First-principles data

Crystal; Symmetry; Case; Method; Remark; Result; experiment
MoN; P63/mmc; (10-10) surface plane, slab thickness = 4.9 Å; r2SCAN; doubtful: it includes the strain energy of another functional's geometry; surface energy 2.10 J m⁻²; -
Ru; Fm-3m; (110) surface, 13.2 Å film; LDA; -; "average nearest-neighbor distance 2.577 Å; separation of the film's two opposite outermost atomic planes 11.66 Å; min. internuclear distance 2.515 Å"; -
SrLaI4; C2/c; (001) surface plane, slab thickness = 9.3 Å; PBEsol; doubtful: it includes the strain energy of another functional's geometry; surface energy 0.38 J m⁻²; -
MoIr; P-6m2; (11-20) surface plane, slab thickness = 5.5 Å; SCAN; -; electronic DOS in a window of about ±0.2 eV centered on the Fermi energy 1.027 states/eV per atom; -
ordered InTe0.5S0.5; -; isolated sheet; HSE06; -; electron affinity χ 4.09 eV; -
Sn3WO8; Immm; -; PET-OMat-S (machine-learned potential); -; "VRH shear modulus G 79.64 GPa; Hill Young's modulus EH 208.8 GPa; highest zone-center phonon frequency of the computed cell 721.7 1/cm; Poisson's ratio (Hill) 0.311; speed of sound (longitudinal, polycrystalline) 6.283 km/s; S-wave velocity of the polycrystalline material 3.290 km/s"; -
BiSb5Te9; Cm; sheet, 1 layer; r²SCAN+D3(BJ); -; "average nearest-neighbor distance 3.025 Å; separation of the outermost nuclei along the surface normal 7.463 Å; unit cell dimension a 4.275 Å; cell parameter along the b axis 22.26 Å"; -
MoSiC2; P3m1; -; r2SCAN; -; avg. Fermi velocity vF 3.828 10⁵ m/s; -
Cr2In; I4/mmm; (110) surface plane, slab thickness = 4.3 Å; r²SCAN+rVV10; -; calculated VBM–CBM gap 0.00 eV; -
InAuNiSn; P3m1; (11-20) surface plane, slab thickness = 8.4 Å; PBE; -; electronic DOS in a window of about ±0.2 eV centered on the Fermi energy 0.595 states/eV per atom; -
ZrTiNbN3; P3m1; (11-20) surface plane, slab thickness = 6.2 Å; PBEsol; -; "average nearest-neighbor distance 2.044 Å; separation of the film's two opposite outermost atomic planes 4.686 Å; min. internuclear distance 1.929 Å"; -
GaS; R-3m; -; r²SCAN+rVV10; -; calculated lowest direct bandgap 1.868 eV; GaS (3-layer polytype, R-3m): band gap = 2.55 eV (film, room-temperature photoluminescence)